DFT results

* Cl7 Gd1 H32 N16 Se1 Zn3 (Pm, monoclinic): hybrid DFT (HSE06) theoretical least direct gap 4.43 eV
* Bi1 Cu2 Sb1 Se4 (Pmn21, orthorhombic): r2SCAN+D4 formation energy -0.3 eV/atom
* YVO4 (I41/amd), ion: H, by: interstitial, directions: 3: a learned potential (on structures that it relaxed and DFT didn't) migration barrier for interstitial H in all three directions, by a learned potential 0.66 eV
* Y2OsRh intermetallic (Fm-3m, cubic): DFT (r2SCAN) density 9.89 g/cm³, energy above competing phases 134 meV/atom, cohesive energy 5.92 eV/atom, states at Fermi level 0.51 per eV per atom
* Sb5 Si1 Ti10 (I422, tetragonal): DFT (r2SCAN) shear modulus 63 GPa, Young's modulus 163 GPa
* lanthanum niobium oxide (LaNb3O9) (Pnma, orthorhombic), (101) facet: DFT (r2SCAN) surface energy 1.0 J/m2
* monoclinic Sr2FeWO6(10-1) surface: DFT (r2SCAN) work function 2.6 eV
* La1 N1 O5 Ta2 (Pnma, orthorhombic): DFT (r2SCAN) volume 13 Å³/atom
* magnesium scandium oxide (MgSc2O4) (P4122, tetragonal): HSEsol volume 11 Å³/atom
* C1 Ge11 Mn12 O36 (P1, triclinic): hybrid DFT (HSE06) (remark: the magnetic order is undecided) largest atomic moment 4.23 μB, magnetisation 0.00 T, lead of parallel spins over the best other order -25 meV per magnetic atom
* Ta2Te2O9 (Pbcn): DFT (r2SCAN) volume 13 Å³/atom [observed: Ta2Te2O9 (P21/c): volume 14.55 Å³/atom (diffraction)]
* tantalum oxide (Ta11O2) (P1, triclinic): DFT (r2SCAN) density 16.05 g/cm³, energy above competing phases 67 meV/atom, cohesive energy 7.78 eV/atom, states at Fermi level 0.60 per eV per atom